Crystal; Space group; System; Method; Remark; Result; experiment
C3HfSiV3; R3m; -; MACE-MPA-0 (machine-learned potential); -; "elastic constant C44 86.01 GPa; Poisson's ratio (Hill average) 0.291; longitudinal speed of sound in a polycrystal 6.706 km/s; transverse speed of sound in a polycrystal 3.638 km/s; elastic Debye temperature 539.1 K"; -
C10H10Br4N2Zn; P21/c; -; rVV10; -; volume 13.6 Å³/atom; -
intermetallic Zr2AgNi3In2; P-4m2; -; DFT (PBEsol); -; "elastic constant C33 180.0 GPa; elastic constant C44 66.84 GPa; Poisson's ratio (Hill average) 0.349; longitudinal speed of sound in a polycrystal 4.846 km/s; transverse speed of sound in a polycrystal 2.332 km/s; elastic Debye temperature 309.4 K"; -
magnesium chromium oxide (Mg3CrO6); R3; cell parameters taken from Mg3MoO6; DFT (r2SCAN); -; "mean distance to the nearest neighbour 1.879 Å; mean distance from the Cr site to its 6 nearest neighbours 1.874 Å"; -
titanium aluminum platinum phosphide (TiAlPt10P2); I4/mmm; -; DFT (PBEsol); -; volume 14.9 Å³/atom; -
intermetallic W3Ta2TiAl2; Pm; -; DFT (PBEsol); -; density of states within about 0.2 eV of the Fermi level 1.069 states/eV per atom; -
trizinc diantimonide; C2/m; -; DFT (r2SCAN); -; energy of formation -0.05 eV/atom; Zn3Sb2 (phase not stated): formation enthalpy -30.5 kJ/mol (298 K)
BaFeS2O8; P-3m1; +1.5% uniaxial strain along [0001]; vdW-DF; -; net moment 0.33 μB/atom; -
intermetallic Mg3LaHf2; P4/mmm; -; DFT (PBEsol); -; lowest optical phonon at the zone centre (negative if imaginary) 57.37 cm⁻¹; -
KRuO3; P21/m; -; SevenNet-0 (machine-learned potential); -; lowest optical phonon at the zone centre (negative if imaginary) 50.31 cm⁻¹; -
cesium chromium telluride (CsCrTe2); R3m; pressure: 1 GPa; PBEsol+DMFT; -; "largest lasting moment of a d shell in the paramagnet 3.363 μB; largest instantaneous moment of a d shell 3.562 μB"; -
Bi2Sb4SeTe8; P3m1; +2.25% shear strain between [1-100] and [11-20]; rev-vdW-DF2; -; "energy relative to the unstrained cell 1.394 meV/atom; shear stress 0.604 GPa"; -
AsCa4N2PZn2; Pm; cell parameters taken from Sr4Zn2N2AsP; hybrid DFT (HSE06); -; calculated smallest direct gap 1.279 eV; -
nickel molybdenum antimonide (NiMoSb2); P63/mmc; -; hybrid DFT (HSE06); -; bulk modulus 146 GPa; -
titanium molybdenum magnesium carbide (TiMoMgC); P63mc; -; hybrid DFT (HSE06); without LO-TO splitting; top optical phonon 684 cm-1; -
CsI2KO6; Pm; -; hybrid DFT (HSE06); -; "calculated smallest direct gap 4.211 eV; median energy of the optical transitions 10.10 eV"; -
magnesium cadmium zinc telluride (MgCd2Zn4Te7); R3m; pressure: 1 GPa; hybrid DFT (HSE06); -; calculated band gap 1.85 eV; -
C4HfSi2W; P3m1; ordering with P3m1 symmetry, 20% of pairs unlike; DFT (PBEsol); -; density of states within about 0.4 eV of the Fermi level 0.361 states/eV per atom; -
IrCo2CuAl4; R-3m; -; HISS; -; density of states within about 0.2 eV of the Fermi level 0.455 states/eV per atom; -
intermetallic FeRh3Al2; P4/mmm; (001) biaxial strain, ε = -2.4%; rSCAN; -; "density of states within about 0.2 eV of the Fermi level 0.357 states/eV per atom; spin polarisation near the Fermi level -31.34 %; largest spin moment on one atom 3.498 μB"; -
Se6Sn2Te; P-31m; -; HSE06+D3(BJ); doubtful: it includes the strain energy of another functional's geometry; energy of formation -0.27 eV/atom; -
barium calcium niobium sulfide (Ba2CaNbS6); C2/m; -; SevenNet-0 (machine-learned potential); without LO-TO splitting; top optical phonon 394 cm-1; -
C10H22MnN4O16P4; P-1; pressure: 7.5 GPa; hybrid DFT (HSE06); -; calculated band gap 4.49 eV; -
indium aluminum antimonide (In6AlSb7); R3; -; hybrid DFT (HSE06); -; energy of formation -0.23 eV/atom; -
barium zirconium oxide; P21/m; cell parameters taken from BaTiO3; DFT (PBEsol); -; hole mass (harmonic mean over directions) 1.702 m_e; -
HgVF6; R-3; -; DFT (r2SCAN); -; net moment 0.12 μB/atom; -
intermetallic Co3FePdNi3; P4mm; -; DFT (PBEsol); -; net moment 1.27 μB/atom; -
intermetallic FePt4Ni4; I4/mmm; -; EAM (force field); -; lowest optical phonon at the zone centre (negative if imaginary) 88.99 cm⁻¹; -
lead indium oxide (Pb3In2O6); I4/mmm; -; r²SCAN+rVV10; -; calculated smallest direct gap 1.592 eV; -
calcium aluminum germanide (CaAlGe); P-6m2; cell parameters taken from BaAlGe; DFT (r2SCAN); without LO-TO splitting; top optical phonon 339 cm-1; -
O10Si3Sr4; I4/mmm; -; mTASK; -; hole mass (harmonic mean over directions) 1.104 m_e; -
PbS; R3m; -; DFT (r2SCAN); -; volume 32.2 Å³/atom; PbS (Fm-3m): volume 26.15 Å³/atom (diffraction)